DFT results

With PET-MAD-S 1.6 (machine-learned potential), we obtain for Ti4ZnInN2 (No. 187) (-1% uniaxial deformation along [1-100]) an atomic volume of 13.5 A^3/atom.
Calculations on ClF (No. 14) (P = 4.5 GPa) with DD-r2SCANH yield a calculated direct band gap of 5.398 eV.
Calculations on CdZnSnSe4 (No. 82) with MACE-MPA-0 (machine-learned potential) yield a formation energy per atom of -0.53 eV/atom.
Calculations on ordered Si0.5Ge0.5 (No. 115) (+1% uniaxial deformation along [100]) with LDA yield a strain energy per atom of 0.939 meV/atom and an applied uniaxial stress (σ > 0 for tension) of 1.447 GPa.
With HSE06+D3, we obtain for rhombohedral Se (No. 148) (P = 6 GPa) (remark: without LO-TO splitting) a highest phonon wavenumber at q = 0 (without LO–TO splitting) of 257 cm^-1. In the lab, Se (trigonal, P3121) at ambient pressure shows a highest zone-centre phonon of 29.5 meV, or 238 cm⁻¹ (A1 mode, Raman).
Calculations on Zn3S2Se (No. 36) with r2SCAN0 yield a calculated direct band gap of 4.170 eV.
With r²SCAN, we obtain for In2AlGaB2N6 (No. 1) (P = 3 GPa) an a-axis lattice constant of 5.205 angstrom, a b of 5.285 angstrom, a lattice parameter c of 5.533 angstrom, a calculated density of 5.460 g/cc, a mean nearest-neighbour (NN) spacing of 1.628 angstrom and a shortest Al–X distance (X in the first shell) of 1.823 angstrom.
Calculations on FeB (No. 63) (shear strain of +6.75% between the [100] and [001] directions) with rVV10+SOC yield a net magnetization of 0.72 μB/atom. In experiments on unstrained FeB (Pnma), the saturation moment per atom is 0.549 μB (powder, magnetometry).
With HSE06, we obtain for Ga2Al2As3Sb (No. 35) (+3% uniaxial deformation along [010]) a calculated direct band gap of 0.974 eV, a strain energy per atom of 7.026 meV/atom and an applied uniaxial stress (σ > 0 for tension) of 3.029 GPa.
Calculations on RbNaAl2Si2 (No. 99) with PET-OMat-S (machine-learned potential) yield a c44 of 7.02 GPa, a Poisson's ratio ν_H in the Hill approximation of 0.216, a v_L (polycrystal) of 3.484 km s⁻¹, a speed of sound (shear waves, polycrystal) of 2.098 km s⁻¹ and a θ_D from the mean sound velocity of 233.4 K.
Calculations on Pb2GeTe2F2 (P-4m2) (on the lattice of Ba2GeTe2F2) with r²SCAN yield a calculated direct band gap of 0.725 eV.
With HSE06, we obtain for WNi3Ga2 (No. 123) a lowest zone-center optical phonon frequency (negative if imaginary) of 97.21 cm^-1.
With r2SCANh, we obtain for NaScO2 (No. 141) a calculated E_gap of 4.98 eV.
With PET-OMat-S+D3(BJ) (machine-learned potential), we obtain for SiF4 (No. 217) (P = 2 GPa) an atomic volume of 13.8 A^3/atom. When SiF4 (I-43m) at ambient pressure is measured, the volume is 15.83 Å³/atom (diffraction).
Calculations on Ru4PtAl5 (P4/mmm) (on the lattice of Co4PtAl5) with PBEsol+DMFT yield a largest lasting magnetic moment of any d shell in the paramagnetic regime of 0.090 μ_B, a max. d-shell μ_inst of 1.344 μ_B and a ratio of the quasiparticle effective mass to the band mass of 1.131.
With PET-OMat-S (machine-learned potential), we obtain for RuNi3Al4 (No. 229) a v_L (polycrystal) of 6.571 km s⁻¹, a speed of sound (shear waves, polycrystal) of 3.517 km s⁻¹ and a θ_D from the mean sound velocity of 504.7 K.
Calculations on ordered Ti3Te0.5Se1.5 (No. 38) with rVV10 yield an atomic volume of 20.2 A^3/atom.
Calculations on TiWC2 (No. 160) with PBEsol yield a c33 of 698.9 GPa, a c44 of 234.5 GPa, a Poisson's ratio ν_H in the Hill approximation of 0.213, a v_L (polycrystal) of 7.819 km s⁻¹, a speed of sound (shear waves, polycrystal) of 4.719 km s⁻¹ and a θ_D from the mean sound velocity of 718.0 K.
Calculations on Na2CdSnSeS3 (No. 1) with MACE-MPA-0 (machine-learned potential) yield a K_0 of 28 GPa.
With r²SCAN, we obtain for Be3Zn2SeTe4 (No. 160) (-0.75% uniaxial deformation along [11-20]) an atomic volume of 23.7 A^3/atom.
Calculations on CaGa3 (No. 221) with PET-OMat-S (machine-learned potential) yield a K_0 of 38 GPa.
Calculations on HgZnS2 (Cm) with PET-OMat-S (machine-learned potential) yield a K_0 of 58 GPa.
With HSE06, we obtain for Ba2BiSbO6 (No. 148) (+1% (0001) biaxial strain) a calculated direct band gap of 3.926 eV.
Calculations on Mg2Si (No. 225) (P = 1.5 GPa) with SG4 (remark: without LO-TO splitting) yield a highest phonon wavenumber at q = 0 (without LO–TO splitting) of 299 cm^-1. Experimentally, Mg2Si (Fm-3m) at ambient pressure has a highest zone-centre phonon of 267 cm⁻¹ (at 300 K).
Calculations on Zn4Sn3GeN8 (No. 1) with HSE12s yield a calculated E_gap of 2.06 eV.
With r2SCAN+SOC, we obtain for CrF3 (R-3c) a maximum local spin moment of 2.847 μ_B and a largest orbital moment magnitude on any atom of 0.026 μ_B. As measured, it has an ordered moment of 3 μB (rhombohedral VF3 type, for Cr, neutron diffraction).
With r2SCAN+D3(BJ), we obtain for InSbSSe2 (No. 156) (shear strain of +4.5% between the [11-20] and [1-100] directions) (remark: without LO-TO splitting) a highest phonon wavenumber at q = 0 (without LO–TO splitting) of 240 cm^-1.
With r²SCAN, we obtain for Cs2NaAlBr5F (No. 107) a calculated density of 4.067 g/cc, a mean nearest-neighbour (NN) spacing of 2.591 angstrom, an a-axis lattice constant of 7.840 angstrom, a lattice parameter c of 9.754 angstrom, an average F nearest-neighbor distance of 1.745 angstrom and an average Br nearest-neighbor distance of 2.552 angstrom.
Calculations on Sn2PbSi (No. 122) with HISS yield an atomic volume of 31.3 A^3/atom.
With GAM, we obtain for ordered Cs0.5Rb0.5S (No. 44) a conduction-band effective mass of 0.62 m_0.
Calculations on Ti2Nb2Ru (No. 139) with HSE06 yield a formation energy per atom of -0.33 eV/atom.
With MACE-MPA-0 (machine-learned potential), we obtain for GeAl2ZrO6 (No. 164) (remark: doubtful: it relaxed to a cell whose proportions differ from the given one's by over 8%) a K_0 of 159 GPa.